Simulation summary

We ran PBEsol on a neutral O interstitial in Ge3Si3N8 (Imm2) (28-atom cell) and found that its calculated largest energy gap near the Fermi level is 0.978 eV and its calculated energy gap between occupied and unoccupied states is 0.978 eV. We ran BLYP+D3 on lead substituting for silver (PbAg) in AgAs₂LaZn (No. 156) (substituted fraction x = 1/6) and found that its calculated largest energy gap near the Fermi level is 0.437 eV and its calculated energy gap between occupied and unoccupied states is 0.000 eV. We ran PBEsol on calcium substituting for yttrium (CaY) in a sheet of InSSe₂Y (with 25% calcium) (remark: doubtful: the moment doesn't fit the electron count, so bands are partly filled on this k-mesh) and found that its calculated largest energy gap near the Fermi level is 1.422 eV and its calculated energy gap between occupied and unoccupied states is 0.000 eV. We ran PBEsol on carbon substituting for germanium (CGe) in GeTe (germanium telluride) (No. 8) (1-in-16 doping, with -1.5% equibiaxial strain parallel to (112̄0)) and found that its calculated largest energy gap near the Fermi level is 0.245 eV and its calculated energy gap between occupied and unoccupied states is 0.245 eV. When undoped GeTe (R3m) is measured, the optical gap is 0.5 eV. We ran PBE+D3 on a neutral selenium monovacancy (VSe) (site 2 of 3) in ordered ZnS₀.₅Se₀.₅ (No. 156) (calculated in a cell of 36 atoms) and found that its calculated largest energy gap near the Fermi level is 1.814 eV and its calculated energy gap between occupied and unoccupied states is 1.814 eV. We ran HSE06 on phosphorus substituting for sulfur (PS) in ordered Cs₀.₅Li₁.₅S (No. 164) (substituted fraction x = 1/12) (remark: doubtful) and found that its calculated largest energy gap near the Fermi level is 1.358 eV. We ran PW91 on a neutral O vacancy (site 1 of 4) in LiCu3Al4O8 (C2) (32-atom cell) and found that its calculated largest energy gap near the Fermi level is 1.697 eV and its calculated energy gap between occupied and unoccupied states is 1.697 eV. When F substituting for O (next to 1 Zr) in Pb2ZrTiO6 (P4mm) (1 in 24) is calculated with r2SCAN0 (remark: doubtful), the calculated largest energy gap near the Fermi level is 2.474 eV, the net spin magnetic moment per cell is 1 μ_B and the largest local spin magnetic moment μ_spin is 0.572 μ_B. When selenium substituting for iodine (SeI) (4-fold site) in BaI₂ (barium iodide) (No. 189) (with 8.33% selenium) is calculated with HSE06+D3(BJ), the calculated largest energy gap near the Fermi level is 1.999 eV, the calculated energy gap between occupied and unoccupied states is 1.703 eV, the net spin magnetic moment per cell is 1 μ_B and the largest local spin magnetic moment μ_spin is 0.418 μ_B. When ordered In₀.₆Ga₀.₄P₀.₄As₀.₆ (No. 160) is calculated with r2SCAN, the calculated largest energy gap near the Fermi level is 0.289 eV and the calculated energy gap between occupied and unoccupied states is 0.289 eV. When lanthanum substituting for gadolinium (LaGd) in A-gadolinia (substituted fraction x = 1/12) is calculated with PBEsol, the calculated largest energy gap near the Fermi level is 3.005 eV and the calculated energy gap between occupied and unoccupied states is 3.005 eV. In the lab, undoped Gd2O3 (cubic, Ia-3) shows a band gap of 5.4 eV. When titanium substituting for vanadium (Ti_V) in CoSiV (No. 216) (with 25% titanium) is calculated with PBE, the calculated largest energy gap near the Fermi level is 0.489 eV and the calculated energy gap between occupied and unoccupied states is 0.000 eV. We ran r2SCAN on a neutral lead monovacancy (VPb) (site 3 of 4) in ordered PbS₀.₂₅Se₀.₂₅Te₀.₅ (No. 25) (calculated in a cell of 32 atoms) and found that its calculated largest energy gap near the Fermi level is 0.719 eV and its calculated energy gap between occupied and unoccupied states is 0.000 eV. When B substituting for C in C (R-3m) (under +0.5% of biaxial strain in the (111) plane, 1 in 32) is calculated with PBEsol, the calculated largest energy gap near the Fermi level is 3.853 eV and the calculated energy gap between occupied and unoccupied states is 0.000 eV. In experiments on undoped C (diamond, Fd-3m), the band gap is 5.5 eV (300 K). We ran PBE+U on ordered Mg₀.₅Zn₀.₅O (No. 115) and found that its calculated largest energy gap near the Fermi level is 2.162 eV and its calculated energy gap between occupied and unoccupied states is 2.162 eV. Measurements on Mg0.5Zn0.5O (alloy) find a band gap of 4.5 eV (film, metastable solid solution). We ran HSE06+D3(BJ) on InTe (P-6m2) and found that its calculated largest energy gap near the Fermi level is 0.780 eV and its calculated energy gap between occupied and unoccupied states is 0.780 eV. Experimentally, InTe (I4/mcm) has a band gap of 0.22 eV (polycrystal, optical absorption).